Simulation summary

When trigonal TiSnS4 [P-3m1, no. 164] (ε_biax = +1.6% in the (0001) plane) is calculated with HSE06, the calculated smallest direct gap is 1.121 eV.

Measurements on CsSnI2Br (alloy, Pm-3m) find a band gap of 1.37 eV (film, optical absorption onset). When CsSnI2Br perovskite [P4/mmm, no. 123] is calculated with PBE+D3, the calculated smallest direct gap is 0.149 eV.